Simulation summary

- trigonal AlGa2N3 (P3m1), (11-20)-oriented surface, film thickness 4.8 Å: RPBE calculated VBM–CBM gap 1.31 eV [experimental value: AlGa2N3 (alloy, P63mc): band gap = 4.09 eV (film, photoluminescence peak)]
- orthorhombic Sn3PbO8 (Cmmm), (010)-oriented surface, film thickness 6.9 Å: PBE calculated VBM–CBM gap 0.60 eV
- alpha-PbF2 (Pnma): HSE06@PBE calculated VBM–CBM gap 5.48 eV [experimental value: PbF2 (cubic, Fm-3m): band gap = 5.0 eV]
- orthorhombic Cd3Se2S (Cmc21), (010)-oriented surface, film thickness 7.4 Å: r2SCAN calculated VBM–CBM gap 1.83 eV
- monoclinic PtSnS2Se2 (P2/m): HSE06@PBE calculated VBM–CBM gap 1.29 eV
- tetragonal AlAg2F5 (P4/mmm): HSE06@PBE calculated VBM–CBM gap 3.77 eV
- ScCu3In2O6 (C2/m): HSE06 calculated VBM–CBM gap 2.41 eV
- tetragonal GeS2 (germanium(IV) sulfide) (P42/nmc): HSE06@PBE calculated VBM–CBM gap 2.16 eV [experimental value: GeS2 (phase not stated): band gap = 3.4 eV]